Simulation summary

5-layer stack of BN in Ab Bc Ca Bc Ab stacking, stacking order: bottom → top, anions: uppercase by r2SCAN+rVV10 (remark: not checked against measurements) => valence band maximum relative to the vacuum above (at K) -6.094 eV, share of the valence band maximum on layer 1 from the bottom 50 %, share of the valence band maximum on layer 2 from the bottom 0.00 %, share of the valence band maximum on layer 3 from the bottom 0.00 %, share of the valence band maximum on layer 4 from the bottom 0.00 %, share of the valence band maximum on layer 5 from the bottom 50 %
(0001)-oriented α-Al$_{2}$O$_{3}$ with a hydroxylated surface (15.3 bridging OH sites/nm²), ordered monolayer of the silanetriol C11H26O3Si (O-H* + R-Si(OH)3 → O-Si(OH)2R* + H2O, R = undecyl), Γ = 3.41 molecules nm⁻², 2/cell by optB88-vdW on rev-vdW-DF2 geometries (remark: this kind of calculation missed its lab check; such changes were mostly too negative; the silanes aren't cross-linked) => change in work function on coating (the step in the vacuum level, with no band bending) 1.49 eV
bare Cu(111), reaction SiMe(NMe2)3 → SiMe(NMe2)2* + NMe2* (SiMe(NMe2)3 = tris(dimethylamino)(methyl)silane), 0.88 nm² cell by r2SCAN+rVV10 (remark: this method missed its lab check on barriers; crowded by its periodic images) => activation barrier (from the adsorbed state) 1.49 eV, transition-state energy (relative to the separated reactants) 0.48 eV
amorphous SiO2 of low density, one Cl2 molecule, at one cell's lowest site, centred 3.24 Å from the nearest atom of the undisturbed glass, closest contact Cl to O 3.18 Å by rev-vdW-DF2 on r2SCAN+rVV10 geometries (remark: not checked against measurements; the glass is a bond-switching model) => solution energy (from the free gas, negative if bound) -0.42 eV
ZrNi2Si2 (I4/mmm) by r²SCAN => lattice constant a 3.749 Å, lattice constant c 9.648 Å; vs experimental value: a = 3.75, c = 9.68 Å (diffraction)
the transition state of the gas-phase addition MoO2(acac)2 + HCl → MoO(acac)2(OH)Cl, singlet path; acac: acetylacetonate by ωB97X-D3(BJ) => magnitude of the imaginary frequency 99 cm-1, total Hirshfeld charge on the first reactant's atoms 0.37 e
the reaction SiOC(CH3)(CHC(CH3)(O))* → acac* + Si* on Si-terminated IrSi(011) (axes b < a < c), acac: acetylacetonate by harmonic transition-state theory on optB88-vdW//rev-vdW-DF2 (remark: the same calculation in rev-vdW-DF2 missed its lab check on barriers) => log10 of the forward rate constant in s⁻¹ (200 °C) 4.2, log10 of the forward rate constant in s⁻¹ (300 °C) 6.1, log10 of the forward rate constant in s⁻¹ (400 °C) 7.5, log10 of the backward rate constant in s⁻¹ (300 °C, per site at unit coverages) 9.8
amorphous Ga2O3, O atom (bonded to 3 Ga; 2.65 Å from the defect) at an O vacancy holding one H (charge -1; as H on metal; the missing O was bonded to 3 Ga; nearest metals Ga at 1.5 Å, Ga at 1.7 Å, Ga at 2.2 Å, Ga at 2.9 Å and Ga at 3.4 Å) by r²SCAN (remark: such values missed their lab check; a learned potential made the glass; metals trap two of the electrons, and in HSE06 such forms are almost never as stable as charge +1; includes a lasting rearrangement of the glass) => quadrupole coupling C_Q of ¹⁷O 4.98 MHz, field-gradient asymmetry η 0.52
amorphous Si$_{36}$N$_{22}$C$_{28}$H$_{54}$ (SiCN:H, [H] = 39 at.%), one HCl molecule, at one cell's bottleneck, in a ring of 9 Si, 6 C and 3 N atoms, centred 2.03 Å from the nearest atom of the undisturbed glass, closest contact H to C 1.95 Å, at the transition state by r2SCAN+rVV10 (remark: the glass is a bond-switching model; for the intact gas, which may also react with the glass; the top is approximate, as no saddle converged) => Bader charge of the molecule -0.10 e, bond length in the molecule 1.336 Å, largest displacement of an atom of the glass 0.30 Å, strain energy of the glass 0.31 eV
the gas-phase dissociative ionization e⁻ + ZrH2Cl → ZrH2⁺ + Cl + 2 e⁻ by CCSD(T)//ωB97X-D3(BJ) (remark: not checked against measurements; a structure keeps a stray imaginary mode) => thermochemical threshold energy at 0 K 12.37 eV
gaseous RuMeCl2⁻, triplet, anion of: dichloro(methyl)ruthenium by ωB97M-V//ωB97X-D3(BJ) => electronic energy of the quintet relative to the triplet 0.46 eV
amorphous phase of InGaZnO$_{4}$ (270 K/ps quench), Ga atom (bonded to 4 O; 3.24 Å from the defect) at interstitial H (charge -1; as H on metal; nearest metals Ga at 1.6 Å, Ga at 2.3 Å, In at 2.5 Å, Ga at 3.0 Å and Ga at 3.2 Å) by r²SCAN (remark: such values missed their lab check; a learned potential made the glass; usually not the lowest form at this charge) => quadrupole coupling C_Q of ⁷¹Ga -15.8 MHz, field-gradient asymmetry η 0.73
CaSi (calcium monosilicide) (Cmcm, No. 63), missing Ca atom (v$_{\mathrm{Ca}}$) by r²SCAN (remark: this method missed its lab check on diffusion in compounds; uses lower magnetic states in which it wasn't relaxed) => migration barrier (along a) 1.28 eV, activation energy of diffusion, formation plus migration (along a, stoichiometric crystal at 300 °C) 2.68 eV, migration barrier (along b) 1.28 eV, activation energy of diffusion, formation plus migration (along b, stoichiometric crystal at 300 °C) 2.68 eV, migration barrier (along c) 1.24 eV, activation energy of diffusion, formation plus migration (along c, stoichiometric crystal at 300 °C) 2.65 eV
4H-carborundum, interstitial Cr diffusion, path: the lowest for long-range travel within one plane, charge 0 by HSE06 (remark: a change of spin could lower the barrier; a doubtful electronic state; not checked against measurements) => migration barrier 3.32 eV, migration volume (positive if pressure raises the barrier) 9.4 Å³
a-In–Ga–Zn–O with cation ratio In:Ga:Zn = 1:2:1, Ga atom (bonded to 5 O at 1.85 to 2.09 Å) (the lower in coupling of 2 such), melt-quench model no. 2, without defects by LAK on r2SCAN geometries (remark: such values missed their lab check; a learned potential made the glass) => quadrupole coupling C_Q of ⁷¹Ga -15.4 MHz
the gas-phase dissociative ionization e⁻ + MoSF → MoS⁺ + F + 2 e⁻ by ωB97M-V//ωB97X-D3(BJ) (remark: not checked against measurements) => thermochemical threshold energy at 0 K 13.00 eV
otherwise H-terminated Si(001)-(2×1) with nonrebonded SB steps, reaction Cl* + H* → HCl(g) (recombinative desorption) at two neighbouring atoms of a step's edge (Si-Cl and Ge-H), 4.73 nm² surface cell by RPBE//r2SCAN+rVV10 (remark: r2SCAN+rVV10 missed its lab check on barriers; a spin crossing wasn't calculated; a state with two lone dangling bonds may have a lower, spin-polarized form; its electronic state is in doubt; no saddle was found) => activation barrier 2.23 eV
electron-induced cleavage of a free AlO(OH) molecule into neutral AlO, the OH⁺ fragment ion and 2 outgoing electrons by CCSD(T)//ωB97X-D3(BJ) (remark: not checked against measurements) => thermochemical threshold energy at 0 K 17.78 eV
Ti(N(CH3)2)2(NH2)Cl adsorbed on N/Ti-terminated TiN(100) by optB88-vdW//rev-vdW-DF2 (remark: the same calculation in rev-vdW-DF2 missed its lab check) => formation energy (against Ti(s), CH4(g), NH3(g), HCl(g) and H2(g)) -2.98 eV
third transition state in the aqueous cleavage of the Si-O bond of SiF3-OSiH3 (a cluster model of SiO2) by water (helped by NH4⁺), 3 further explicit waters, etchant at 1 mol/L, associative path; at this point: H transfer by ωB97M-V/SMD//B3LYP-D4 => Si-O Wiberg bond order (bond to the leaving group) 0.45, intrinsic atomic orbital charge on the central Si 2.03 e, intrinsic atomic orbital charge on the leaving O -0.89 e
single Ru dopant replacing a host atom 4.4 Å under the W(110) surface by r2SCAN+rVV10 on rescaled rev-vdW-DF2 geometries (remark: the same calculation in rev-vdW-DF2 missed its lab check on pure metals) => substitution energy (Ru taken from solid Ru, W returned to solid W) 0.85 eV
the reaction Al(CH3)3* → Al(CH3)2* + CH3* on Mo(110) precovered with 5.3 Br per nm², 1.12 nm² cell by rev-vdW-DF2 (remark: this method missed its lab check on clean surfaces' barriers; the layer rearranges into a higher form than its reference, and a lower one may exist; an adsorbed state may be short-lived) => activation barrier from the adsorbed reactant 0.16 eV
CH3O adsorbed on Si-terminated ZrSi2(021) (axes c < a < b) by rev-vdW-DF2 (remark: this method missed its lab check) => formation energy (against CH4(g), H2O(g) and H2(g)) -0.50 eV
CoCp adsorbed on Al/Co-terminated CoAl(110) by rev-vdW-DF2 (remark: this method missed its lab check) => formation energy (against Co(s), CH4(g) and H2(g)) 4.89 eV